Calculated properties

formula	symmetry	system	method	remark	volume per atom [Å^3/atom]	expt.
skutterudite iridium triantimonide	-	-	DFT (r2SCAN)	-	25.4	volume 24.73 Å³/atom (diffraction)
CdZn5S6	R3m	-	Stillinger-Weber (force field)	-	20.6	-
GeSi2O6	C222	-	PET-MAD-S 1.6 (machine-learned potential)	-	14.5	-
Sn4Se3S	Pm-3m	+1.2% biaxial strain in the (111) plane	SevenNet-0 (machine-learned potential)	-	27.3	-
MoIrSi	F-43m	-	DFT (r2SCAN)	-	16.5	-
CaMgCl4	P-3m1	-	PBE+D3(BJ)	-	24.8	-
Li3Ag	Fm-3m	(001) plane strained biaxially by +1.6%	MACE-MPA-0 (machine-learned potential)	-	17.2	-
Bi2RuFeO6	R3	-3% uniaxial deformation along [0001]	DFT (PBE)	-	12.6	-
Ge2SSe	Pmc21	(001) plane strained biaxially by +1.5%	rev-vdW-DF2	-	22.7	-
BaHfO2	R3m	-	DFT (PBE)	-	20.5	-
Cd3ZnSe4	P21	-	DFT (r2SCAN)	-	27.2	-
Fe5ZnO8	F-43m	+0.5% uniaxial strain along [111]	MACE-MPA-0 (machine-learned potential)	not the ground state	11.6	-
In2NAs	Pmn21	+3.6% biaxial strain in the (001) plane	DFT (PBE)	-	22.7	-
WMoN2	P-3m1	-	DFT (r2SCAN)	-	10.1	-
ZrSi (zirconium monosilicide)	Cmmm	-	DFT (PBE)	-	18.2	ZrSi (Cmcm): volume 17.49 Å³/atom (diffraction)
GaAlN2	Pmn21	-1.2% uniaxial strain along [100]	PET-OMat-S (machine-learned potential)	-	11.1	-